{"formula": "In7AlSb8", "sg": "R3m", "xc": "PBE0-1/3", "calculated E_gap [eV]": 1.42}
{"formula": "Sn3PbSi", "sg": "R3m", "xc": "DFT-r2SCAN", "calculated E_gap [eV]": 0.00}
{"formula": "Cs2CaZn2Se3S", "sg": "Cm", "xc": "DD-r2SCANH", "calculated E_gap [eV]": 3.78}
{"formula": "CuLi₄KO₂Se", "sg": "P4/mmm, tetragonal", "xc": "GW (G₀W₀@r2SCAN)", "calculated E_gap [eV]": 3.76}
{"formula": "CuYOSe", "sg": "P4/nmm, tetragonal", "case": "under 5 GPa", "xc": "DD-PBE0", "calculated E_gap [eV]": 2.56, "lab value": "CuYOSe (P4/nmm) at ambient pressure: optical gap 2.58 eV (polycrystal, bulk sample)"}
{"formula": "MgAuCsTe₂", "sg": "Cmme, orthorhombic", "case": "+3% biaxial (010) strain at constant perpendicular cell length", "xc": "DFT-HSE06", "calculated E_gap [eV]": 2.89}
{"formula": "HgBeS₂", "sg": "P4̄m2, tetragonal", "xc": "DFT-HSE06", "calculated E_gap [eV]": 1.99}
{"formula": "VBa₂O₄", "sg": "I4/mmm, tetragonal", "case": "biaxial ε_∥ = +1%, (100) plane", "xc": "DFT-PBEsol", "calculated E_gap [eV]": 0.00}
{"formula": "niobium(IV) sulfide", "sg": "P4₂/mnm, tetragonal", "case": "under 2.5 GPa", "xc": "DFT-r2SCAN", "calculated E_gap [eV]": 0.00, "lab value": "NbS2 (phase not stated) at ambient pressure: band gap 0 eV (a metal, no gap)"}
{"formula": "trigonal trimagnesium diantimonide", "case": "uniaxial [0001] strain of +1%", "xc": "DFT-HSE06", "calculated E_gap [eV]": 0.61, "lab value": "unstrained Mg3Sb2 (P-3m1): band gap 0.8 eV"}
{"formula": "HfZrCoNi", "sg": "Amm2", "xc": "HSE12s", "calculated E_gap [eV]": 0.00}
{"formula": "IrRuTiMg", "sg": "F4̄3m, cubic", "case": "+2% biaxial (111) strain at constant perpendicular cell length", "xc": "DFT-r2SCAN", "calculated E_gap [eV]": 0.00}
{"formula": "CdSbP", "sg": "I2₁2₁2₁, orthorhombic", "case": "at the lattice parameters of CdAsP", "xc": "DFT-PBEsol", "remark": "doubtful: the gap is so narrow that the bands may be crossed or inverted", "calculated E_gap [eV]": 0.03}
{"formula": "Zn₃Cd₄S₅Te₂", "sg": "R3m, rhombohedral", "case": "+1% biaxial (0001) strain at constant perpendicular cell length", "xc": "DFT-HSE06", "calculated E_gap [eV]": 0.51}
{"formula": "FeCoScGe₂", "sg": "I4̄m2, tetragonal", "case": "biaxial ε_∥ = -2.25%, (001) plane", "xc": "DFT-HSE06", "calculated E_gap [eV]": 0.00}
{"formula": "ZnAu₂Zr", "sg": "P4/mmm, tetragonal", "xc": "DFT (LDA)", "calculated E_gap [eV]": 0.00}
{"formula": "AuCa₂Sb", "sg": "P4/mmm, tetragonal", "xc": "DFT-r2SCAN", "calculated E_gap [eV]": 0.00}
{"formula": "TaLa₂NaS₆", "sg": "R3, rhombohedral", "xc": "DFT-PBEsol", "calculated E_gap [eV]": 1.62}
{"formula": "KBe2BO3F2", "sg": "R32", "xc": "MN12-SX", "calculated E_gap [eV]": 7.68, "lab value": "optical gap 8.43 eV (UV absorption edge)"}
{"formula": "CuMoTi", "sg": "P4/nmm, tetragonal", "case": "biaxial ε_∥ = +0.75%, (100) plane", "xc": "LAK", "calculated E_gap [eV]": 0.00}
{"formula": "B1 gallium monophosphide", "xc": "SG4", "calculated E_gap [eV]": 0.00, "lab value": "GaP (zincblende, F-43m): band gap 2.25 eV (300 K)"}
{"formula": "AuBO₂", "sg": "Cc, monoclinic", "xc": "DFT-HSE06", "calculated E_gap [eV]": 2.32}
{"formula": "ZnCd2Te3", "sg": "Cmc21", "xc": "evGW0@r2SCAN", "calculated E_gap [eV]": 2.02}
{"formula": "SnLa₂SrO₆", "sg": "R3̄, rhombohedral", "case": "ε = -4.5% along [112̄0], all other strain components zero", "xc": "DD-RSH-CAM", "calculated E_gap [eV]": 6.92}